Simulation summary

According to rev-vdW-DF2, a sheet of 2H-WS2 (P63/mmc) (3 layers) has an ionization energy of 5.43 eV. When WS2 (R3m) is measured, the ionisation energy is 5.74 eV (film, 1 layer). According to GFN1-xTB (tight binding), monoclinic ordered In0.5Al0.25Ga0.25P (Cm) has a shear modulus (Hill average) of 32.12 GPa, a Young's modulus (Hill average) of 83.77 GPa, an energy of mixing from InGaP2 and InAlP2 in the Cm structure of -17.30 meV/atom, a Poisson's ratio (Hill average) of 0.304, a Vickers hardness (empirical estimate) of 4.851 GPa and a longitudinal speed of sound in a polycrystal of 5.389 km/s. According to PBE, a (10-10)-oriented film of niobium carbide Nb2C (about 8 Å thick, with tantalum in place of the outermost niobium) has a density of states within about 0.2 eV of the Fermi level of 0.954 states/eV per atom. At the MS2 level, a (111)-oriented Cu3Au-type LiAu3 surface (6.9-Å-thick slab) shows a work function of 4.76 eV. According to LDA+SOC, TiIrSi2 (Pmc21) has a density of states within about 0.2 eV of the Fermi level of 0.619 states/eV per atom. According to HSE06@PBE, a (11-20)-oriented rhombohedral NaSbSSe surface (R3m) (4.1-Å-thick slab) has a theoretical smallest direct gap of 2.750 eV. According to PBE, a (001)-oriented α-NaHg surface (5.4-Å-thick slab) has a mean distance to the nearest neighbour of 3.154 Å, a distance between the film's outermost nuclei of 3.343 Å and a shortest distance between two atoms of 3.052 Å. At the r2SCAN level, a (0001)-oriented trigonal intermetallic RhPd2 surface (P-3m1) (20.2-Å-thick slab) shows a work function of 5.06 eV. At the PET-OMat-S (machine-learned potential) level, monoclinic Tl2BiSbSe4 (C2/m) shows a volume of 30.0 Å³/atom. At the r2SCAN level, a neutral Sn-on-Ge antisite in SnGeO4 (Cmmm) (24-atom cell, from the pure elements) shows a defect formation energy of -0.06 eV. According to PBE, a neutral Ni-on-Mn antisite in MnNiTi2O6 (R3) (40-atom cell) has a mean outward shift of the defect site's first shell of neighbours of -0.030 Å and a largest shift of a host atom of 0.037 Å. According to PBEsol, a neutral Ti vacancy in D022 TiAl3 (I4/mmm) (36-atom cell, Al-rich) has a defect formation energy of 0.91 eV. At the HSE06@PBE level, a two-dimensional crystal of orthorhombic ordered TlCl0.5I0.5 (Amm2) (layer count 1) (remark: doubtful) shows an electron affinity of 2.54 eV. At the PBE level, a two-dimensional crystal of PbFCl-type CaHBr (2L) shows an electron affinity of 2.80 eV. At the r2SCAN level, a (001)-oriented B20 AlPt surface (4.9-Å-thick slab) (remark: doubtful: it includes the strain energy of another functional's geometry) shows a surface energy of 1.52 J/m2. At the LDA level, a neutral Al vacancy (next to 4 As) in Al4PAs3 (Amm2) (64-atom cell) shows a theoretical widest gap near the Fermi level of 1.111 eV and a theoretical gap between filled and empty levels of 0.000 eV.